First-principles data

According to MACE-MPA-0 (machine-learned potential), NaCdSb [Pnma] (+1.6% biaxial strain in the (001) plane, other dimensions held) (remark: without LO-TO splitting) has a highest zone-center phonon of 131 cm⁻¹.
At the DFT (PBE) level, half-Heusler YPtBi shows a density of 10.70 g/cm³, a mean distance to the nearest neighbour of 2.918 Å, a lattice constant a of 6.739 Å and a mean distance from the Pt site to its 8 nearest neighbours of 2.918 Å. Experiment gives it a = 6.651 Å (single crystal).
At the MACE-MPA-0 (machine-learned potential) level, tetragonal CaSrNb<sub>2</sub>O<sub>6</sub> [#123] (remark: without LO-TO splitting) shows a highest zone-center phonon of 619 cm⁻¹.
At the rev-vdW-DF2 level, monoclinic ordered HfS<sub>1.2</sub>Se<sub>0.8</sub> [#8] ((001) biaxial strain, ε = -1%) shows a hole mass (harmonic mean over directions) of 0.524 m_e.
At the SevenNet-l3i5 (machine-learned potential) level, cubic RbKCd<sub>2</sub>F<sub>6</sub> [#225] shows a formation energy of -2.5 eV per atom.
At the DFT (PBEsol) level, 3C-SiC ((111) biaxial strain, ε = +0.5%) shows a lattice constant a of 4.372 Å, a density of 3.187 g/cm³, a mean distance to the nearest neighbour of 1.889 Å, a shortest distance from C to its first shell of neighbours of 1.889 Å, a longest distance from C to its first shell of neighbours of 1.895 Å and a strain normal to the (111) plane of -0.106 %. In the lab, unstrained SiC (β, F-43m) shows a = 4.358 Å. In the lab, unstrained SiC (β, zincblende, F-43m) shows a density of 3.217 g/cm³ (x-ray).
At the DFT (PBEsol) level, orthorhombic Pb<sub>2</sub>ZrTiO<sub>6</sub> [#25] ((010) biaxial strain, ε = +1.5%) shows a longest distance from Zr to its first shell of neighbours of 2.360 Å and a strain normal to the (010) plane of -1.014 %.
According to MACE-MPA-0 (machine-learned potential), tetragonal TaVN<sub>2</sub> [#123] (remark: not the ground state) has a volume of 10 Å³ per atom.